{"compound": "cubic Cu2O (red copper oxide)", "space_group": "Pn-3m, cubic", "method": "PET-OMat-S (machine-learned potential)", "remark": "without LO-TO splitting", "highest-frequency Γ mode without LO–TO splitting [1/cm]": 617, "lab value": "highest zone-centre phonon 605 cm⁻¹ (cuprite, single crystal, infrared reflectance with Kramers-Kronig transformation)"}
{"compound": "hexagonal zirconium niobium nitride ZrNbN2", "space_group": "P-6m2, hexagonal", "method": "MS2", "mean density of states in a window of roughly ±0.2 eV centred on E_F [states/eV per atom]": 0.484, "mean magnitude of the group velocity on the Fermi surface [10⁵ m/s]": 5.505}